{"compound": "InAlP2", "space_group": "P3m1", "system": "-4.5% biaxial strain in the (0001) plane, other dimensions held", "experiment": "In0.5Al0.5P (zincblende random alloy, F-43m): smallest direct gap 2.6 eV (film, low-temperature optical absorption)", "method": "B3LYP", "theoretical E_gap [eV]": 2.39}